First-principles data

2H-SnS2, ε_[1-100] = -2%, uniaxial by r2SCAN+D3(BJ) => strain-induced change in total energy 3.746 meV/atom, uniaxial stress σ (positive in tension) -2.584 GPa
AlB3N4 (P-43m), at 16 GPa by DD-RSH-CAM => calculated smallest valence-to-conduction band gap at the same k-point 5.876 eV
CsRbK2I4 (No. 10) by HSE06+BSE => n at 589 nm including e–h interaction 1.915
Zr4Si3Ge (No. 6) by r2SCAN => mean atomic volume 18 Å³/atom
chalcopyrite CuAlSe2, (100) plane strained biaxially by +1% by r2SCAN => static dielectric constant ε0 9 [measured: unstrained CuAlSe2 (I-42d): static permittivity 8.28 (in the basal plane, polarised infrared reflectivity)]
BaCaCu2P2 (No. 164) by r2SCAN (remark: without LO-TO splitting) => highest optical phonon frequency at Γ 263 cm⁻¹
SrMgZn2Ge2 (No. 164), (0001) plane strained biaxially by -0.8% by PBEsol => mean atomic volume 20 Å³/atom
β-Ge3N4 (P63/m) by r2SCAN => a 8.044 Å, unit cell dimension c 3.080 Å, calculated density 5.271 g/cm^3, mean distance to the closest neighbouring atom 1.834 Å, shortest N–neighbor distance in the first coordination shell 1.832 Å, distance from N to its farthest first-shell neighbor 1.844 Å [measured: a = 8.028, c = 3.077 Å (β); Ge3N4 (rhombohedral, R-3): density 5.29 g/cm³ (X-ray)]
GaSbNP (No. 156) by MS2 => DOS near EF (about ±0.2 eV) 0.322 states/eV per atom
In4GaP3As2 (No. 44) by HISS => calculated smallest valence-to-conduction band gap at the same k-point 1.316 eV
SbGa3P2As2 (No. 156), under 4 GPa by GFN1-xTB (tight binding) (remark: without LO-TO splitting) => highest optical phonon frequency at Γ 361 cm⁻¹
CaAuAlSi2 (No. 119) by HSE06 (remark: without LO-TO splitting) => highest optical phonon frequency at Γ 464 cm⁻¹
RbLiZnF6 (No. 149), ε_[0001] = -0.75%, uniaxial by PBEsol (remark: without LO-TO splitting) => highest optical phonon frequency at Γ 465 cm⁻¹
Ir2B (Pnnm) by HSE06 => formation energy from the elements -0.1 eV per atom
Mg2LiInSe4 (No. 8) by PET-MAD-S 1.6 (machine-learned potential) (remark: without LO-TO splitting) => highest optical phonon frequency at Γ 367 cm⁻¹
Al2AsBi (No. 122) by r2SCAN => calculated density 5.174 g/cm^3, mean distance to the closest neighbouring atom 2.546 Å, a 6.023 Å, unit cell dimension c 11.95 Å, average of the 4 shortest interatomic distances from the Al site 2.607 Å
BeZn2CdS4 (No. 111) by TASK => harmonic average of the effective mass of holes over crystal directions 0.506 mₑ
TaIrSi (No. 216) by PET-OMat-S (machine-learned potential) => lowest q = 0 optical phonon frequency ν_opt (minus sign if imaginary) 193.6 cm⁻¹
Li3N (No. 221), ε_[001] = +1%, uniaxial by PET-MAD-S 1.6 (machine-learned potential) => mean atomic volume 15 Å³/atom [measured: unstrained Li3N (P6/mmm): volume 11.36 Å³/atom (diffraction)]
wurtzite GaP (No. 186) by PBEsol (remark: doubtful) => static dielectric constant ε0 12 [measured: GaP (cubic, F-43m): static permittivity 11.1]
PbMgBiH (No. 129), using the BaMgBiH cell parameters by r2SCAN => lowest q = 0 optical phonon frequency ν_opt (minus sign if imaginary) -463.2 cm⁻¹
Fr2AgAuS2 (No. 12) by PBEsol => calculated band gap 1.6 eV
Pd5CdSe (No. 123), using the Pd5InSe cell parameters by LDA => calculated band gap 0.0 eV
A15 Cr3Si, (111) plane strained biaxially by -3% by HSE06 (remark: without LO-TO splitting) => highest optical phonon frequency at Γ 475 cm⁻¹